formula & symmetry & system & experiment & functional & remark & result \\
\hline
face-centered cubic cobalt & - & - & Young's modulus = 199.7 GPa (β (fcc), 298 K), C11 = 225 GPa (298 K); Co (P63/mmc): shear modulus = 79 GPa & DFT (r2SCAN) & - & electronic DOS in a window of about ±0.2 eV centered on the Fermi energy 0.649 states/eV per atom; average electron speed at the Fermi level 5.397 10⁵ m/s; DOS spin polarization near E$_{F}$ -60.71 %; modulus of rigidity (Hill average) 103.9 GPa; Young's modulus (Voigt–Reuss–Hill average) 267.0 GPa; C11 279.6 GPa \\
Sr2RuTiO6 & P4/mmm & -0.8% biaxial strain in the (001) plane & - & DFT-PBE & - & electronic DOS in a window of about ±0.2 eV centered on the Fermi energy 0.339 states/eV per atom; DOS spin polarization near E$_{F}$ 23.32 %; E$_{strain}$ 1.967 meV per atom; average in-plane normal stress (+ tensile, − compressive) -3.050 GPa \\
hexagonal TiCoGe & P$\bar{6}$2m, hexagonal & ε$_{biax}$ = +0.75% in the (0001) plane & - & DFT-PBE & doubtful: the average over energy may be far from the value at the Fermi level itself, and can even change the other way & electronic DOS in a window of about ±0.2 eV centered on the Fermi energy 0.817 states/eV per atom; DOS spin polarization near E$_{F}$ 14.30 % \\
HfVS$_{4}$ & - & 2D sheet, biaxial in-plane strain ε = +2% & - & DFT-PBEsol & - & electronic DOS in a window of about ±0.2 eV centered on the Fermi energy 0.519 states/eV per atom; DOS spin polarization near E$_{F}$ 94.79 %; largest atomic spin magnetic moment 0.989 μB; E$_{strain}$ 6.724 meV per atom; average in-plane stress σ$_{2D}$ (+ tensile, − compressive) 1.683 N/m \\